Calculated properties

compound  space group  case  method  atomic volume [Å³/atom]  measured
GeSb2S4  #160  -1.6% (0001) biaxial strain  rev-vdW-DF2  22.9  -
Sn4C3Ge  #38  -  DFT (r2SCAN)  19.0  -
epsilon-titanium(II) hydride  #139  -1.6% (001) biaxial strain  DFT (PBEsol)  6.9  unstrained TiH2 (I4/mmm): volume = 7.25 Å³/atom (diffraction)
AuBSe2  #156  -4.5% (0001) biaxial strain  PBE+D3(BJ)  17.5  -
Ta3SbO10  Pm  -  MACE-MPA-0+D3(BJ) (machine-learned potential)  14.1  -
dicobalt phosphide  #62  -1.5% uniaxial strain parallel to [001]  SevenNet-0 (machine-learned potential)  10.6  unstrained Co2P (Pnma): volume = 10.92 Å³/atom (diffraction)
Janus SnSSe  P3m1  -  PBE+D3(BJ)  23.9  -
GeSb2S2Te2  #8  at p = 1 GPa  DFT (r2SCAN)  29.3  -